Simulation summary

At the r²SCAN level, CsNaV2O6 in C2/c shows an average volume per atom of 16.7 Å^3/atom. According to r²SCAN, TcGe in P213 has an average volume per atom of 14.5 Å^3/atom. At the r2SCAN+rVV10 level, NaInTa2S4 in R-3m shows an average volume per atom of 19.1 Å^3/atom. At the r²SCAN level, TiNbC in Cmmm shows an average volume per atom of 13.7 Å^3/atom. According to r²SCAN, NbMnSi in P-62m has an average volume per atom of 14.4 Å^3/atom. In experiments on it, the volume is 14.07 Å³/atom (diffraction). At the r2SCAN+rVV10 level, LuCo3B2 in P6/mmm shows an average volume per atom of 10.4 Å^3/atom. In the lab, it shows a volume of 10.77 Å³/atom (diffraction). At the r²SCAN level, K2CaCu3Sb3 in P63/mcm shows an average volume per atom of 26.9 Å^3/atom. According to r²SCAN, CaCuPb3 in Pm-3m has an average volume per atom of 29.5 Å^3/atom. According to r²SCAN, Li8Ca3ZnF16 in P4/nmm has an average volume per atom of 10.3 Å^3/atom. At the PBE level, CaY3Au4 in Im-3m shows an average volume per atom of 23.5 Å^3/atom. At the PBEsol level, CsKLa2O4 in Pm shows an average volume per atom of 19.7 Å^3/atom. According to r²SCAN, Li4TiAl2 in I4/mmm has an average volume per atom of 17.4 Å^3/atom.